Calculated properties

AlB2-type calcium disilicide by DFT-r2SCAN -> ρ 2.619 g/cc, average nearest-neighbor distance ⟨dNN⟩ 2.613 Å, a 4.036 Å, lattice constant c 4.325 Å, shortest distance between calcium and a neighbouring atom 3.179 Å; vs experiment: CaSi2 (R-3m): density = 2.5 g/cm³ (298 K)
sodium lanthanum ruthenium oxide (NaLaRu2O6) in #123 by MS2 -> magnetization M 0.36 μB per atom
intermetallic Ni2InBi in #25, external pressure of 4 GPa by vdW-DF -> density of electronic states g(E) within roughly 0.2 eV on either side of the Fermi level 0.456 states/eV per atom, average band velocity magnitude at EF 4.733 10⁵ m/s
PbHg4SeTe4 in #160 by MACE-MPA-0 (machine-learned potential) -> V/N 37.9 Å³/atom
HfMoN2 in P-6m2 by TPSS -> density of electronic states g(E) within roughly 0.2 eV on either side of the Fermi level 0.437 states/eV per atom, average band velocity magnitude at EF 4.568 10⁵ m/s
tantalum vanadium carbide (TaVC2) in #123 by DFT-r2SCAN -> V/N 10.2 Å³/atom
BiAlO3 in R3m by DFT-PBE -> a 5.412 Å, lattice constant c 6.789 Å, ρ 8.213 g/cc, average nearest-neighbor distance ⟨dNN⟩ 1.960 Å, shortest Bi–X distance (X in the first shell) 2.288 Å, maximum first-shell Bi–neighbour separation r_max 2.288 Å; vs experiment: BiAlO3 (perovskite, R3c): density = 8.201 g/cm³ (from unit-cell volume)
strontium gadolinium copper oxide (SrGdCuO4) in #107 by DFT (LDA) -> density of electronic states g(E) within roughly 0.2 eV on either side of the Fermi level 0.259 states/eV per atom, electron spin polarization in an energy window around EF -0.09 %, highest spin moment of any atom 6.752 Bohr magnetons
Pb6Se5Te in #156 by DFT-r2SCAN -> V/N 37.1 Å³/atom
KNbO3 in P4mm, +0.75% biaxial strain in the (001) plane by MS2 -> calculated smallest valence-to-conduction band gap at the same k-point 2.658 eV
W2Ta2Si3Ge in #25 by PET-OMAD-S (machine-learned potential) -> bulk modulus 191 GPa
rhombohedral Bi2Se3 in R-3m by DFT (LDA) -> V/N 27.0 Å³/atom; vs experiment: volume = 28.38 Å³/atom (diffraction)